Computed values

At the mBJ level, Sc4AlInN6 (Cm, monoclinic) shows a calculated Eg of 1.73 eV.
According to PET-OMat-S+D3(BJ) (machine-learned potential), Ga2Al4AsPSb4 (P3m1, trigonal) has a bulk modulus of 58 GPa.
At the PET-OMat-S (machine-learned potential) level, neutral Si on the N site (Si_N) in willemite-II silicon nitride (in the nitrogen-rich limit, using a cell of 28 atoms) shows a defect formation enthalpy ΔHf of 9.11 eV.
At the r²SCAN+rVV10 level, neutral H in an interstitial position (H_i) in phoenicochroite (CrPb2O5) (32-atom supercell) shows a cell spin magnetic moment of 1 μB and a highest spin moment of any atom of 0.702 μB.
According to r²SCAN, InAl2AsSb2 (Cm, monoclinic) has a me* of 0.09 m_0.
According to MACE-MPA-0 (machine-learned potential), MgCd2Zn3O6 (C2, monoclinic) has a shear modulus (VRH average) of 31.04 GPa, an E_VRH of 84.94 GPa, a maximum phonon frequency at Γ (simulation cell) of 489.9 cm⁻¹, an alloy formation enthalpy from the P-4m2 parent compounds CdZnO2 and MgZnO2 of 5.482 meV/atom, a Poisson's ratio (Hill) of 0.368 and an isotropic aggregate VP of 5.230 km/s.
According to HSE06@PBE, the In2GaAlP4(010) surface (Cm, monoclinic) (slab thickness = 6.0 Å) has an EA of 4.20 eV.
At the LDA level, a substitutional Te impurity at the Se site (Te_Se) in Mg4P2Se (P4/mmm, tetragonal) (site fraction 1/4) shows an a of 5.308 Å, a c-axis lattice parameter of 5.234 Å, an average distance from the dopant site to its 6 nearest neighbors of 2.741 Å and an atomic volume change ΔΩ/Ω0 of 2.349 %.
According to r²SCAN, a sheet of 1T-NbSe2 (P-3m1) (2 layers) has a work function Φ of 5.11 eV. In experiments on NbSe2 (P63/mmc), the work function is 5.9 eV.
According to MACE-MPA-0 (machine-learned potential), Hf2WTiC4 (C2/m, monoclinic) has a lowest zone-center optical phonon frequency (negative if imaginary) of 84.02 cm⁻¹.
According to PBEsol, a (100) slab of Mn2Sb (dimanganese antimonide) (P4/nmm, tetragonal) (slab thickness = 3.9 Å) (remark: not the ground state) has a total magnetic moment per atom of 2.25 μ_B/atom.
According to PBEsol, the β-Sn-type indium antimonide(100) surface (slab thickness = 17.4 Å) has a surface energy per unit area of 0.46 J/m^2.
At the PBEsol level, Co3V2Si4 (P-3m1, trigonal) shows an a of 3.741 Å and a c-axis lattice parameter of 9.600 Å.
According to PBEsol, the SnCdSeTe(11-20) surface (R3m, rhombohedral) (slab thickness = 4.3 Å) has a mean NN distance of 2.668 Å, a slab thickness between the outermost nuclei of 2.763 Å and a shortest interatomic distance of 2.601 Å.
According to PBEsol, KH2OBrCl2 (Pc, monoclinic) has a volume of 24.8 Å^3/atom.
At the LAK level, Mg2Cd6Se4Te3S (Cm) (remark: doubtful: it includes the strain energy of another functional's geometry) shows a ΔEf of -0.83 eV per atom.
According to PET-OMAD-S+D3(BJ) (machine-learned potential), BiSb3Se3Te3 (Cm, monoclinic) has a ΔEf of -0.19 eV per atom.
At the r²SCAN level, the NbVO5(100) surface (Pmn2_1, orthorhombic) (slab thickness = 9.3 Å) shows an EA of 5.12 eV.
At the PET-OMat-S (machine-learned potential) level, Ta5NbC6 (Pmmm, orthorhombic) shows a ΔEf of -0.62 eV per atom.
According to r²SCAN+rVV10, a 2D form of orthorhombic arsenic (5-layer) has an EA of 4.27 eV.
According to SevenNet-0 (machine-learned potential), neutral N in an interstitial position (N_i) in alpha-aluminum (27-atom host supercell, chemical potentials taken from the elemental phases) has a defect formation enthalpy ΔHf of -0.68 eV.
According to SevenNet-l3i5 (machine-learned potential), Bi2O2Te (bismuth oxytelluride) (I4/mmm, tetragonal) has a ΔEf of -0.91 eV per atom.
According to PBE, the ordered ZnS0.4Se0.6(100) surface (I-4m2, tetragonal) (slab thickness = 4.0 Å) has an EA of 3.38 eV.
At the LDA level, K2BiSbF12 (Cmmm, orthorhombic) shows a ΔEf of -2.50 eV per atom.
At the SCAN level, the (11-20) surface of Pb4CdSTe4 (R3m) (8.8 Å film) shows an EA of 3.78 eV.
According to PBEsol, the CsCl-type TiOs(110) surface (slab thickness = 13.0 Å) has an average DOS within approximately ±0.2 eV of the Fermi level of 0.604 states/eV per atom.
At the B3LYP level, Cu2InGaO4 (P-3m1, trigonal) shows a calculated maximum gap around the Fermi energy of 2.379 eV and a calculated E_LUMO − E_HOMO of 2.379 eV.
At the optB88-vdW level, Ti2GeSi3 (C2) shows an average DOS within approximately ±0.4 eV of the Fermi level of 0.356 states/eV per atom.
According to PBE, the NiCu3(110) surface (Pmmm, orthorhombic) (slab thickness = 8.3 Å) has a work function Φ of 4.89 eV.
At the SCAN level, the SnSi2(100) surface (C2/m, monoclinic) (12.3 Å layer with hydrogen surface passivation) shows a VBM depth below vacuum of 4.62 eV.
According to revPBE, Cu3AgCl4 (P-43m, cubic) has a ΔEf of -0.45 eV per atom.
According to AM05, ordered HgSe0.5S0.5 (P-4m2, tetragonal) has a maximum phonon frequency at Γ (simulation cell) of 247.5 cm⁻¹.